Simulation summary

* scandium sesquioxide (Sc$_{2}$O$_{3}$) (space group R$\bar{3}$), on the lattice of In2O3: DFT (PBEsol) static dielectric constant 33.9; vs measured: unstrained Sc2O3 (Ia-3): static permittivity = 14
* FrRbK2OI2 (space group I4mm): r2SCAN+D3(BJ)-ATM static dielectric constant 6.3